formula	symmetry	case	functional	remark	result	experiment
uranyl metaborate	No. 15	-	r2SCAN+rVV10	-	shear modulus 36.4 GPa; Young modulus 89.2 GPa	-
calcite-type GaBO3	R-3c	-	PBE	-	density ρ 4.79 g cm⁻³; decomposition energy (negative if stable) 3 meV atom⁻¹; cohesion energy 5.74 eV/atom	-
NbReOs$_2$(1 1 0) slab	No. 63	-	r2SCAN	-	specific surface energy 2.75 J/m²	-
ZrCoAl$_5$	No. 123	-	r2SCAN	-	magnetization M 0.00 Bohr magnetons per atom	-
lithium nickel phosphate	No. 63	-	r2SCAN	-	maximum on-site magnetic moment 1.68 μ_B; spontaneous magnetization 0.00 T; E(lowest non-FM order) − E(FM) -11 meV per magnetic atom	LiNiPO4 (olivine, Pnma): ordered moment 2.2 μB (for Ni)
K$_3$Cu$_2$F$_7$	No. 71	-	HSE06	-	maximum on-site magnetic moment 0.82 μ_B; spontaneous magnetization 0.00 T	-
Sr4Fe3ZrO12	R-3	-	r2SCAN+U	-	calculated electronic band gap 0.44 eV	-
CaNiSi2O6	C2/c	-	r2SCAN	-	maximum on-site magnetic moment 1.69 μ_B; spontaneous magnetization 0.00 T; E(lowest non-FM order) − E(FM) -3 meV per magnetic atom	-
EuMgF$_4$	No. 63	-	r2SCAN	the magnetic order is undecided	maximum on-site magnetic moment 6.77 μ_B; spontaneous magnetization 1.06 T; E(lowest non-FM order) − E(FM) 0.0 meV per magnetic atom	-
ZnNi4O8	C2/m	-	r2SCAN+U	-	formation energy per atom -0.85 eV/atom	-
CsRbTl2F6	R3	-	r2SCAN	-	density ρ 5.80 g cm⁻³; cohesion energy 3.52 eV/atom	-
LiFeScS$_3$	No. 161	-	r2SCAN+rVV10	-	magnetization M 0.00 Bohr magnetons per atom	-
pyrite-type MgTe2	Pa-3	gap: HSE06, wavelength: 500, thickness: 500	an independent-particle absorption spectrum (r2SCAN, shifted to HSE06's gap)	-	calculated absorption onset relative to the band gap 0.48 eV; optical constant n at 500 nm 4.15; 500 nm birefringence 0.000	-
potassium tellurite	No. 147	-	r2SCAN+rVV10	-	volume 19.5 A^3/atom	volume 20.11 Å³/atom (diffraction)
Si2O3Cl2	P321	-	r2SCAN+rVV10	-	volume 23.0 A^3/atom	Si2O3Cl2 (R-3): volume 20.34 Å³/atom (291 K, diffraction)
(H$_2$O$_2$)(Cl$_2$)$_2$	No. 5	-	r2SCAN+D4	-	magnetization M 0.00 Bohr magnetons per atom	-